First-principles data

Crystal, Space group, Functional, Remark, Cell volume per atom [Å^3/atom], experimental value
Th3P4-type La3Se4, -, HSEsol, -, 26, volume = 26.56 Å³/atom (diffraction)
stannite CZGeSe, "I-42m, tetragonal", r2SCAN-L, -, 22, volume = 21.73 Å³/atom (diffraction)
Cd4As2I3, Pa-3, vdW-DF3-opt2, -, 31, volume = 30.46 Å³/atom (diffraction)
rutile germanium(IV) oxide, -, LAK, -, 10, volume = 9.20 Å³/atom (diffraction)
α-MnAs, P63/mmc, B3LYP, -, 19, MnAs (Pnma): volume = 16.73 Å³/atom (diffraction)
orthorhombic CZSiS, -, rVV10, -, 19, "volume = 18.26 Å³/atom (296 K, diffraction)"
osmium(IV) oxide, "P4_2/mnm, tetragonal", optB86b-vdW, -, 11, volume = 10.75 Å³/atom (diffraction)
hcp hafnium metal, "P6_3/mmc, hexagonal", BEEF-vdW, -, 22, volume = 22.38 Å³/atom (diffraction)
ytterbium(II) telluride, "Fm-3m, cubic", PBEsol, -, 29, volume = 32.25 Å³/atom (diffraction)
InBa2SbSe5, "Cmc2_1, orthorhombic", AM05, -, 30, "volume = 29.56 Å³/atom (153 K, diffraction)"
NaCeP2Se6, P21/c, optB88-vdW, -, 26, "volume = 25.52 Å³/atom (293 K, diffraction)"
corundum-type Ti2O3, R-3c, revTPSS, -, 10, volume = 10.44 Å³/atom (diffraction)
SrMgSnSe4, Fdd2, r2SCAN, -, 29, "volume = 28.47 Å³/atom (293 K, diffraction)"
geikielite (MgTiO3), R-3, rVV10, -, 11, volume = 10.25 Å³/atom (diffraction)
cotunnite (plumbous chloride), "Pnma, orthorhombic", PBEsol, -, 26, volume = 25.91 Å³/atom (diffraction)
mercury difluoride, "Fm-3m, cubic", "PET-MAD (a learned potential that was trained on r2SCAN), at its own relaxed structure and not DFT's", -, 14, volume = 14.17 Å³/atom (diffraction)
lutetium manganite, "P6_3cm, hexagonal", LAK, -, 12, volume = 11.98 Å³/atom (diffraction)
Ru4PrP12, "Im-3, cubic", r2SCAN, -, 15, -
Rb3Ti3O20P5, "Pca2_1, orthorhombic", MS2, -, 14, -
FeCr2O4, Fd-3m, PBE+D3, D3 may have made this false, 10, volume = 10.50 Å³/atom (diffraction)
CdTmCsTe3, "Cmcm, orthorhombic", revPBE, -, 41, "volume = 36.54 Å³/atom (293 K, diffraction)"
hcp scandium, "P6_3/mmc, hexagonal", PBE0, -, 25, volume = 24.81 Å³/atom (diffraction)
xenotime holmium(III) phosphate, -, PBEsol, -, 12, volume = 11.86 Å³/atom (diffraction)
cesium hexaiodotellurate(IV), "Fm-3m, cubic", PBE0, -, 48, -